Computed values

CuAs2Cl (space group R3m) by r2SCAN → magnetization M 0.00 μ_B/atom
CaGe(BO3)2 (space group R-3) by r2SCAN → frequency of the strongest IR mode between 770 and 1250 cm⁻¹ 1247 1/cm, IR intensity of the strongest mode between 770 and 1250 cm⁻¹ 5188 km/mol per formula unit, total IR intensity per unit volume between 770 and 1250 cm⁻¹ 52.06 km/mol per Å³
LiInSnSe4 (space group I-4) by r2SCAN+rVV10 → volume 27.3 Å^3/atom
ScTcSi (space group P-62m) by r2SCAN → density ρ 5.99 g/cm³, atomization energy per atom 5.75 eV/atom, total density of states (TDOS) at EF 0.799 per eV per atom
BS (space group P42/m) by r2SCAN+rVV10 → calculated electronic band gap 2.03 eV [experimental value: BS (rhombohedral layered r-BS, R-3m): band gap = 3.1 eV (powder, 300 K, UV-visible absorption spectroscopy)]
LuTe (space group P-6m2) by r2SCAN → density ρ 9.09 g/cm³, atomization energy per atom 4.60 eV/atom, total density of states (TDOS) at EF 0.382 per eV per atom
Li4PdPt3H4 (space group P4/mmm) by phonons alone in r2SCAN, at 300 K → r2SCAN electron mean free path at 300 K 28.9 nm
LuI2Br (space group P-1) by HSE06 → calculated lowest direct bandgap 4.36 eV
Co8S9Cl60 (space group P3) by r2SCAN → volume 29.9 Å^3/atom
LiAgF4 (space group Ibam) by r2SCAN → formation enthalpy -1.88 eV/atom
MgCuAu2 (space group Fm-3m) by r2SCAN → hyperbolic bandwidth 0.00 eV, C* (CIE L*C*h) 7, CIE 1976 lightness (L*) 87, red–green coordinate a* 7, yellowness (b*) 2, lowest plasma energy Ep over electric-field directions 8.72 eV
K3Sm(BO3)2 (space group Pnma) by r2SCAN, Reuss's bound at 300 K → bulk modulus (Reuss bound) at 300 K calculated with r²SCAN 54.2 GPa
Cu2ZrCl6 (space group P-3) by r2SCAN+rVV10 → formation enthalpy -1.47 eV/atom
MoIn4S2 (space group P3m1) by r2SCAN+rVV10 → ωp (maximum over directions) 6.68 eV, largest minus smallest principal plasma frequency 4.85 eV
AgMoO2(AsO4) (space group P212121) by HSE06 → calculated electronic band gap 3.00 eV
CaYbIn4 (space group P-6m2) by PBEsol → intrinsic (phonon-limited) resistivity along the easy transport direction at 300 K 16.35 micro-ohm cm, resistivity anisotropy ρ_max/ρ_min 2.50, resistivity due to phonon scattering at 77 K, calculated with Ziman's formula 4.10 micro-ohm cm, temperature coefficient of the phonon-limited resistivity at 300 K 0.35 % per K
Ra2ScSbO6 (space group Fm-3m) by r2SCAN (remark: without LO-TO splitting) → highest-frequency Γ mode without LO–TO splitting 701 1/cm
MgTeCl6 (space group P-31m) by r2SCAN+rVV10 → volume 26.7 Å^3/atom
K2BaO2 (space group P-3m1) by r2SCAN → formation enthalpy -1.76 eV/atom
BaCuF4 (space group Cmc21) by r2SCAN+rVV10 → density ρ 5.45 g/cm³, signed distance to the hull of all other phases (positive above) 0 meV per atom, atomization energy per atom 4.73 eV/atom
LaOI (space group R-3m) by r2SCAN+D4 → volume 27.4 Å^3/atom [experimental value: LaOI (P4/nmm): volume = 26.12 Å³/atom (diffraction)]
BiSbI6 (space group P312) by r2SCAN+D4 → volume 43.4 Å^3/atom
LiNiSb (space group F-43m) by r2SCAN → hyperbolic bandwidth 0.00 eV, C* (CIE L*C*h) 26, CIE 1976 lightness (L*) 83, red–green coordinate a* -3, yellowness (b*) 26, lowest plasma energy Ep over electric-field directions 6.79 eV
AgO (space group C2/m) by r2SCAN → volume 13.3 Å^3/atom [experimental value: AgO (C2/c): volume = 13.33 Å³/atom (diffraction)]
Sc3Hf2Se6 (space group C2/m) by r2SCAN+rVV10 → magnetization M 0.00 μ_B/atom
MgRh4Ir4 (space group P-3m1) by r2SCAN → average interband ε2 from 800 to 2500 nm 89.9, volume-normalized absorption cross-section of a small spherical particle in water, averaged over λ = 700–1350 nm 1.7 μm² per μm³, volume-normalized absorption cross-section of a small spherical particle in water, averaged over λ = 400–700 nm 8.4 μm² per μm³
AuSbTe (space group P3m1) by linear response in PBEsol → electron-phonon coupling constant λ 0.64
TcP2 (space group Pnnm) by r2SCAN+rVV10 → density ρ 5.91 g/cm³, signed distance to the hull of all other phases (positive above) 118 meV per atom, atomization energy per atom 5.04 eV/atom, total density of states (TDOS) at EF 0.53 per eV per atom
PdTa2Se5 (space group Cmcm) by r2SCAN+rVV10 → calculated electronic band gap 0.00 eV
Rb2MgGeCl6 (space group P21) by r2SCAN+rVV10 → volume 26.5 Å^3/atom
PaB2 (space group P6/mmm) by r2SCAN → formation enthalpy -0.70 eV/atom
AsPO4 (space group P21) by r2SCAN → density ρ 3.64 g/cm³, signed distance to the hull of all other phases (positive above) 17 meV per atom, atomization energy per atom 4.79 eV/atom